| crystal | symmetry | case | measured | functional | remark | result |
|---|---|---|---|---|---|---|
| orthorhombic CaCl₂ | Pnnm, no. 58 | - | - | PET-OMAD-S (machine-learned potential) | - | GH 11.70 GPa; aggregate Young's modulus Y (VRH) 31.04 GPa; Hill-averaged Poisson ratio 0.327; polycrystalline longitudinal sound velocity 4.525 km/s; polycrystalline shear wave velocity 2.295 km/s; Debye temperature ΘD from the average sound velocity 253.3 K |
| AlHfTaO6 | P42nm | - | - | DD-r²SCANH | - | calculated energy band gap 5.35 eV |
| anti-CdI2-type Ti₂O | - | under uniaxial strain of -2% in the [11̄00] direction | - | PBEsol+DMFT | - | largest long-lived d-shell local moment in the paramagnetic state 0.056 Bohr magnetons; maximum short-time (τ = 0) d-shell moment 1.575 Bohr magnetons; effective mass enhancement 1.219 |
| Ag₂CdSiS₄ | Pmn2₁, no. 31 | under biaxial strain of -1.2% in the (010) plane | - | GGA-PBEsol | doubtful | one-third of the trace of the high-frequency dielectric tensor 6.828; n_avg (long-wavelength limit, mean over directions) 2.613 |
| CsRbTeF₆ | P3, no. 143 | under biaxial strain of +1% in the (0001) plane, other dimensions fixed | - | r²SCAN | - | mean nearest-neighbor separation 2.250 Å; shortest Te–X distance (X in the first shell) 1.972 Å; longest center-to-vertex distance in the Te coordination polyhedron 2.166 Å |
| CdPb3Se2STe | Cm | - | - | HSE | doubtful | directionally averaged hole effective mass (harmonic mean) 0.616 m0 |
| CaHfN₂ | I4̄2d, no. 122 | - | - | HSE | - | calculated energy band gap 3.55 eV |
| Sc₂RuIn | P4/mmm, no. 123 | under 1.5 GPa pressure | Sc2RuIn (P4/mmm) at ambient pressure: volume = 19.23 Å³/atom (293 K, diffraction) | r²SCAN | - | V/N 19.1 Å3/atom |
| K₂YBiS₄ | P2/m, no. 10 | - | - | PET-OMAD-S (machine-learned potential) | - | GH 26.30 GPa; aggregate Young's modulus Y (VRH) 65.40 GPa; Hill-averaged Poisson ratio 0.243; polycrystalline longitudinal sound velocity 4.370 km/s; polycrystalline shear wave velocity 2.545 km/s; Debye temperature ΘD from the average sound velocity 284.6 K |
| B2Ga2Al3Sb7 | R3m | - | - | r²SCAN | - | ΔHf 0.06 eV atom⁻¹ |
| Mg₂PbSnSe₄ | P2/m, no. 10 | keeping the Mg₂PbSnS₄ lattice | - | GGA-PBEsol | - | mean nearest-neighbor separation 2.703 Å; mean bond length between the Se site and its 6 nearest neighbours 2.773 Å |
| CuIn₂PS₂ | I4̄m2, no. 119 | - | - | LAK | doubtful: it includes the strain energy of another functional's geometry | ΔHf -0.65 eV atom⁻¹ |
| CaMgS₂ | Cmcm, no. 63 | - | - | revTPSS | - | calculated energy band gap 3.06 eV |
| Lu₂Pt₂Al | Immm, no. 71 | - | - | r²SCAN | - | near-Fermi-level density of states (DOS, window half-width ≈ 0.2 eV) 0.550 states/eV per atom |
| Ag₄Zn₂Si₂Se₃S₅ | P1, no. 1 | under uniaxial strain of +1.5% in the [100] direction | - | r²SCAN | - | longest center-to-vertex distance in the Ag coordination polyhedron 2.760 Å; average lateral strain -0.502 % |
| BaSrCa2O2S2 | P3m1 | on the lattice of BaSrCd2O2S2 | - | r²SCAN | - | εs 8.1 |
| K₂NbRuO₆ | P4/mmm, no. 123 | - | - | r²SCAN | doubtful | maximum local spin moment 1.538 Bohr magnetons |
| L12 TiAl₃ | - | under uniaxial strain of -0.5% in the [110] direction | - | DFT-LDA | - | V/N 14.9 Å3/atom |
| HfZrNb₂Ge₂ | I4mm, no. 107 | - | - | MACE-MPA-0 (machine-learned potential) | - | V/N 18.6 Å3/atom |
| Cu₅Ga | Cmmm, no. 65 | under biaxial strain of +1% in the (001) plane | - | PET-OMat-S (machine-learned potential) | - | minimum optical phonon frequency ω_min at the Γ point (imaginary modes negative) 122.7 cm^-1 |
| ordered Mo₀.₅W₀.₅N | P6̄m2, no. 187 | - | - | vdW-DF3-opt1 | doubtful: it includes the strain energy of another functional's geometry | ΔHf -0.18 eV atom⁻¹ |
| Zr₄Ni₄AlGaSb₂ | I4̄, no. 82 | - | - | HSE | - | V/N 17.9 Å3/atom |
| MgCdSe2 | Cm | - | - | HSE | - | calculated energy band gap 2.49 eV |
| MgHfO₃ | R3c, no. 161 | - | - | GGA-PBEsol | without LO-TO splitting | highest Γ-point phonon frequency 749 cm^-1 |